Computed values

zinc-blende WN / MACE-MPA-0 (machine-learned potential) / formation enthalpy: 0.10 eV atom⁻¹; vs experiment: WN (phase not stated): formation enthalpy -24 kJ/mol
ZrPt in Pm-3m / r2SCAN+rVV10 / atomic volume: 18.5 Å3/atom; vs experiment: volume 18.13 Å³/atom (diffraction)
CrB-type CaSi, P = 4 GPa / DFT-PBEsol / atomic volume: 21.7 Å3/atom; vs experiment: CaSi (Cmcm) at ambient pressure: volume 24.22 Å³/atom (diffraction)
SrAu5 in P6/mmm, +0.75% uniaxial strain along [0001] / DFT-PBE / average Poisson strain: -0.274 %
GeSSe, two-dimensional (2D) nanosheet, biaxial in-plane strain ε = +1% / DFT-PBE / total energy per atom referenced to zero strain: 1.725 meV per atom / average in-plane stress (tensile positive): 0.969 N/m
MnSi in F-43m / DFT (LDA) (remark: doubtful: it includes the strain energy of another functional's geometry) / ΔE relative to P213: 1511 meV per atom
CrFeSe2 in No. 115 / DFT (LDA) / magnetic moment: 0.61 μ_B/atom
ilmenite-type CdSnO3 / SevenNet-l3i5+D3(BJ) (machine-learned potential) / formation enthalpy: -1.51 eV atom⁻¹
ZrVS4 in No. 187, ε_biax = +1% in the (0001) plane / DFT (r2SCAN) / magnetic moment: 0.17 μ_B/atom
Co2Ni2As3P in No. 25, P = 5 GPa / DFT-PBEsol / maximum first-shell Ni–neighbour separation r_max: 2.500 angstrom / (V − V0)/V0: -2.636 %
zinc-blende GaAs in No. 216 / PBEsol+D3(BJ) / atomic volume: 22.0 Å3/atom; vs experiment: volume 22.59 Å³/atom (diffraction)
TaSiC2 in No. 160 / PET-MAD-S 1.6 (machine-learned potential) (remark: without LO-TO splitting) / highest-frequency Γ mode without LO–TO splitting: 785 cm-1
MgSnN2 in P3m1 / DFT-PBEsol / VRH shear modulus G: 56.79 GPa / E_VRH: 147.6 GPa / C11: 215.3 GPa / C12: 95.30 GPa / C13: 71.41 GPa / C33: 200.3 GPa
A15 Nb3Ga / PW91 / DOS within ~0.2 eV of EF: 1.555 states/eV per atom
cubic SrTiO3, ε_biax = +0.5% in the (001) plane / GW (G0W0@PBE) / theoretical E_gap: 3.15 eV; vs experiment: unstrained SrTiO3 (Pm-3m): band gap 3.2 eV (powder, photoelectrochemical photocurrent spectrum)
SnMoSe4 in No. 10 / rev-vdW-DF2 / average Se-site bond length (3 nearest neighbors): 2.675 angstrom
Pd4Ga3Si in No. 146 / DFT-PBE / formation enthalpy: -0.61 eV atom⁻¹
PbCaNb2O6 in No. 123 / MACE-MPA-0 (machine-learned potential) / atomic volume: 13.5 Å3/atom
fluorite-type CoSi2 in Fm-3m, at 4.5 GPa / DFT-PBE / theoretical E_gap: 0.00 eV
LaNi2 in No. 227, keeping the HfNi2 lattice / DFT-PBEsol / magnetic moment: 0.00 μ_B/atom
Zn3S2Te in No. 119, -4.5% (001) biaxial strain, out-of-plane dimension fixed / SevenNet-0 (machine-learned potential) (remark: without LO-TO splitting) / highest-frequency Γ mode without LO–TO splitting: 303 cm-1
LuAgSn in P-62m / DFT-PBEsol / DOS within ~0.2 eV of EF: 0.144 states/eV per atom
Ti3VC2N2 in No. 160, -4.5% (0001) biaxial strain, out-of-plane dimension fixed / DFT-PBE / DOS within ~0.2 eV of EF: 0.362 states/eV per atom
GaAlPSb in No. 25 / hybrid DFT (HSE06) (remark: doubtful: the step to a band edge, which was taken from another method's bands, may not hold here) / theoretical min. direct gap: 1.028 eV
MnFeNi2 in Pmmm / revPBE / DOS within ~0.4 eV of EF: 0.902 states/eV per atom / maximum spin magnetic moment on a single atom: 2.883 μ_B
Mn2PdNiSb2 in P-62m / DFT-PBEsol / atomic volume: 16.6 Å3/atom
Mo2Ru2NiSi4 in P3m1 / MACE-MPA-0 (machine-learned potential) (remark: doubtful: it relaxed to a cell whose proportions differ from the given one's by over 8%) / formation enthalpy: -0.05 eV atom⁻¹
Sr2FeI6 in Fm-3m / DFT (LDA) / atomic volume: 31.6 Å3/atom
CdS in No. 36 / DFT (LDA) / theoretical E_gap: 1.25 eV; vs experiment: CdS (phase not stated): band gap 2.4 eV (bulk macrocrystals)
PtAuCu2Zn4 in No. 47, keeping the CoAuCu2Zn4 lattice / WC / DOS within ~0.2 eV of EF: 0.263 states/eV per atom
Zr4AlCd in No. 187 / DFT-PBEsol / DOS within ~0.2 eV of EF: 0.857 states/eV per atom
TaNbO4 in No. 113 / r2SCAN+rVV10 / DOS within ~0.4 eV of EF: 0.407 states/eV per atom